Nd3Si2S8Br (C2/c): theory against experiment

Volume. Calculations give 23.6 Å³/atom with r2SCAN meta-GGA and 23.57 Å³/atom with HSE06 hybrid DFT. Experiment gives 22.97 Å³/atom (diffraction).

Density. Calculations give 4.15 g/cm³ with r2SCAN meta-GGA and 4.15 g/cm³ with HSE06 hybrid DFT. Experiment gives 4.261 g/cm³ (single crystal, calculated from the X-ray cell).